CeAgSb2 (P4/nmm): theory against experiment

Volume. Calculations give 25.47 Å³/atom with SevenNet-l3i5 (machine-learned potential), 25.56 Å³/atom with r2SCAN+rVV10, 26.06 Å³/atom with r2SCAN, 25.54 Å³/atom with PET-OMat-S (machine-learned potential), 24.08 Å³/atom with PBEsol and 25.56 Å³/atom with PBE. In the lab it is 25.53 Å³/atom (diffraction).

Lattice constant a. Calculations give 4.351 Å with PBEsol. Measurements give 4.364 Å (diffraction).